Calculated properties

compound  space group  case  measured  functional  atomic volume [Å³ per atom]
LiAg3  Pm-3m  -  -  HSE06  17.0
Fe$_3$Sn  #223  -  Fe3Sn (P63/mmc): volume = 13.98 Å³/atom (diffraction)  PBEsol  13.5
full-Heusler MnCo$_2$Si  -  +2.4% biaxial strain in the (001) plane  unstrained MnCo2Si (Fm-3m): volume = 11.09 Å³/atom (diffraction)  PBEsol  11.0
Cd$_2$Zn$_3$S$_4$Te  #160  -  -  r2SCAN  23.4
PbCd$_2$ZnSe$_4$  #6  -  -  PBEsol  28.6
UPt$_2$In  #139  +2% biaxial strain in the (001) plane  -  r2SCAN  20.3
IrSi  #194  -  IrSi (Pnma): volume = 13.99 Å³/atom (diffraction)  PBEsol  14.9
Ti$_2$IrSi$_2$  #127  -  -  HSE06  14.4
Sr$_2$ZrPt$_3$Sb$_4$  #115  -  -  PBEsol  23.8
Zr$_5$Se$_4$  #87  -  -  r2SCAN  22.2
Cd$_5$ZnSTe$_5$  #156  -  -  PET-OMat-S+D3(BJ) (machine-learned potential)  31.9
C$_4$Cl$_3$CoO$_4$Si  #146  -  -  r2SCAN+D3(BJ)  18.8
MgSn$_5$O$_6$  #99  +1% biaxial strain in the (001) plane  -  rev-vdW-DF2  18.1
KLaZrSnO$_6$  #82  -1% biaxial strain in the (110) plane  -  PBEsol  13.3
TaW$_3$  #71  +1.5% biaxial strain in the (100) plane  -  PBEsol  16.4
VMoB$_2$  #6  -  -  PET-OMat-S (machine-learned potential)  9.7
CaNaAuGeS$_4$  #5  -4.5% biaxial strain in the (010) plane  -  PBEsol  21.8
VSiGe  #151  -  -  PET-OMat-S (machine-learned potential)  13.8
ScIn$_2$Al$_2$N$_5$  #160  R3m order with 30% unlike pairs  -  PET-OMat-S (machine-learned potential)  13.6
WAlO4  Cmmm  -  WAlO4 (C2/m): volume = 9.78 Å³/atom (diffraction)  r2SCAN  9.9
Ga$_2$Al$_3$NP$_4$  #160  -  -  GFN1-xTB (tight binding)  20.0
In$_2$Al$_3$As$_3$Sb$_2$  #44  -  -  PET-OMat-S (machine-learned potential)  28.4
Mg$_4$Ni$_3$In  #123  -  -  PET-OMat-S (machine-learned potential)  16.0
InGa$_2$AlP$_4$  #82  -  -  r2SCAN  21.5